HSE06 predicts that PdPS [Pbcn] has a calculated E_gap of 1.8 eV. Experiment gives it a band gap of 1.45 eV.
r2SCAN+rVV10 predicts that V3Te4Se2 [C2/m] has a formation energy per atom of -0.6 eV atom⁻¹.
diffusion Monte Carlo on cohesion (with LDA's fixed nodes) gives elpasolite Rb2KScF6 [Fm-3m] an E_coh (DMC) of 4.70 eV atom⁻¹.
r²SCAN predicts that the calcium aluminum germanide CaAl2Ge2 [P-3m1] has a formation energy per atom of -0.5 eV atom⁻¹.
HSE06+D3 gives brucite-type Fe(OH)2 a maximum local magnetic moment of 3.52 μ_B, a magnetization of 0.00 T and a FM stabilisation energy against the most favourable competing order of -0.7 meV per magnetic atom. Measurements on it find an ordered moment of 3.5 μB (for Fe, 10 K, neutron powder diffraction).
r²SCAN gives the (111) surface plane of PdPt3 intermetallic [I4/mmm] a surface energy σ of 1.8 J/m^2.
r²SCAN predicts that the (101) surface plane of Ca2PbSiN4 [I-42m] has a surface energy σ of 0.6 J/m^2.
r²SCAN gives the copper gallium chromium selenide CuGaCr4Se8 [F-43m] (remark: the magnetic order is undecided) a total magnetic moment per atom of 0.9 Bohr magnetons per atom.
r²SCAN predicts that Li2Ca4Si4O13 [P-1] has a shear modulus G of 50 GPa and an elastic modulus (E) of 125 GPa.
r2SCAN+rVV10 gives Chevrel phase CeMo6S8 a bulk modulus B of 90 GPa.
r²SCAN predicts that the (112) surface of Ta4NiGa [P4/nbm] (no spin) has a work function φ of 4.2 eV.
r²SCAN gives Ni2SiO4 [Fd-3m] an energy by which the lowest altermagnetic ordering is favored over its best non-AM competitor of -16.5 meV per magnetic atom.
r²SCAN predicts that the (011) surface plane of manganese rhodium arsenide Mn3RhAs4 [P2/m] has a work function φ of 4.9 eV.
r²SCAN gives Sc5Ru4Pb intermetallic [R-3m] a formation energy per atom of -0.6 eV atom⁻¹.
HSE06 predicts that MgHgGe2As4 [I-4] has a calculated Eg^dir of 0.71 eV.
diffusion Monte Carlo on cohesion (with LDA's fixed nodes, against r2SCAN) gives the barium zinc fluoride BaZnF4 [Cmc2_1] a change in cohesive energy on going from DFT to diffusion QMC of -0.06 eV atom⁻¹.
r²SCAN gives the silver vanadium oxide Ag5V12O32 [Cm] a shear modulus G of 26 GPa and an elastic modulus (E) of 69 GPa.
r²SCAN gives the hafnium niobium carbide Hf3NbC4 [R-3m] a formation energy per atom of -1.0 eV atom⁻¹.
r²SCAN gives CoIr5 [Cmmm] a maximum local magnetic moment of 2.03 μ_B, a magnetization of 0.00 T, a Fermi-level spin polarization magnitude of 0.00 % and a FM stabilisation energy against the most favourable competing order of -145 meV per magnetic atom.
r2SCAN+rVV10 gives RbCdGeAs2 [P-1] a total magnetic moment per atom of 0.0 Bohr magnetons per atom.
r2SCAN+rVV10 predicts that Ag2GeS3 [Cmc2_1] has a formation energy per atom of -0.3 eV atom⁻¹. Experiment gives Ag2GeS3 (Cmc21) a formation enthalpy of -198 kJ/mol, or -0.342 eV/atom (298 K, EMF).
r²SCAN gives the strontium scandium oxide Sr2Sc2O5 [C2/m] an atomic volume of 15 Å³/atom.
r2SCAN+Gutzwiller predicts that Ti3TaIn2C2 [P3m1] has a mass enhancement in the Gutzwiller approximation of 1.05 and an RMS local magnetic moment along one axis on the most magnetic site (Gutzwiller approximation) of 1.50 μ_B.
r²SCAN gives the thulium titanium germanide TmTiGe [P4/nmm] (remark: 4f moments left out) a maximum local magnetic moment of 0.71 μ_B, a magnetization of 0.10 T, a Fermi-level spin polarization magnitude of 34 % and a FM stabilisation energy against the most favourable competing order of 5 meV per magnetic atom.
diffusion Monte Carlo on cohesion (with LDA's fixed nodes) predicts that SrCa3Mg4Si8O24 [P2] has an E_coh (DMC) of 6.107 eV atom⁻¹.
r²SCAN predicts that the (111) surface of V4Mn3Os [Pmmm] has a work function φ of 4.3 eV.
r2SCAN+rVV10 gives the silver tin telluride AgSn3Te4 [Pm-3m] a calculated E_gap of 0.0 eV.
r2SCAN+rVV10 gives the (012) surface of C4H4N2 [Pnnm] a surface energy σ of 0.2 J/m^2.
r2SCAN+rVV10 gives TiAsTe [Immm] a shear modulus G of 73.4 GPa and an elastic modulus (E) of 174 GPa.
r²SCAN predicts that the strontium aluminum oxide SrAl2O4 [C2] has a D_calc of 3.54 g/cc, a formation energy ΔEcp relative to the most competing phases of 15 meV/atom and an atomisation energy per atom of 6.21 eV atom⁻¹.
PBEsol+DMFT at 600 K, paramagnetic gives the manganese vanadium oxide MnVO4 [Imma] a largest DMFT instantaneous local moment m_inst along the spin quantisation axis of 3.94 μ_B, a largest dynamically screened local magnetic moment along a single axis in the paramagnetic phase (DMFT) of 3.85 μ_B and a paramagnetic bandgap Eg calculated with DMFT of 1.24 eV.
derived from VASP (r2SCAN) and from the RPA on formation and cohesion (on r2SCAN's orbitals) gives HfZnAl intermetallic [Imma] an abs(ΔEf(RPA) − ΔEf(DFT)) of 0.091 eV atom⁻¹.